DFT results

compound	symmetry	theory	remark	result	observed
orthorhombic BaHgSe2	Pmc21	HSE06, corrected for spin-orbit coupling	-	calculated VBM–CBM gap 1.5 eV	band gap 1.56 eV (optical diffuse reflectance spectroscopy)
orpiment (arsenic(III) sulfide)	-	vdW-DF2	-	formation energy from the elements -0.2 eV/atom	formation enthalpy -92 kJ/mol (with the value derived for the crystal, at 298 K, by fluorine combustion calorimetry)
cubic BaTiO3	Pm-3m	HSE06+D3	-	volume per atom 12 Å3/atom	volume 12.89 Å³/atom (diffraction)
orthorhombic caesium sulfate	-	LAK	-	volume per atom 20 Å3/atom	volume 20.13 Å³/atom (diffraction)
inverse spinel copper(II) ferrite	Imma	r2SCAN+U	-	net magnetization 0.0 μB per atom	CuFe2O4 (spinel, Fd-3m): saturation moment per atom 0.186 μB (0 K)
CaPtO3	Cmcm	vdW-DF3-opt2	-	modulus of elasticity in shear (isotropic) 75.4 GPa; polycrystalline elastic modulus E 196 GPa; Poisson's ratio (polycrystalline average) 0.298; stiffness matrix element C11 349 GPa; stiffness matrix element C12 97.8 GPa; stiffness matrix element C13 67.5 GPa	-
tetragonal strontium tungstate	-	PBEsol	of the electrons alone, at long wavelengths	index of refraction 1.90; n_max − n_min 0.0151	refractive index 1.8618 (at 589 nm, in the basal plane)
cubic niobium mononitride	Fm-3m	r2SCAN0	-	K0 354 GPa	bulk modulus 348 GPa